First-principles data

A sheet of MoTe2 (biaxial strain ε∥ = +2.4%) was studied in rSCAN (remark: without LO-TO splitting), where its maximum zone-center phonon frequency (no LO-TO splitting) equals 289 cm⁻¹. Within PBE+U, CsYNiF6 (Imma) is found to have a net spin moment of 0.00 μB per atom. CdZnSSe (R3m) was studied in HSE06, where its calculated direct band gap equals 1.716 eV. In the lab, Cd0.5Zn0.5S0.5Se0.5 (wurtzite, P63mc) shows a band gap of 2.43 eV (film, 300 K, optical transmission). Within rVV10, MgSnSe2 (P4/nmm) (remark: doubtful: the gap is so narrow that the bands may be inverted) is found to have an electron band mass of 0.33 m_e.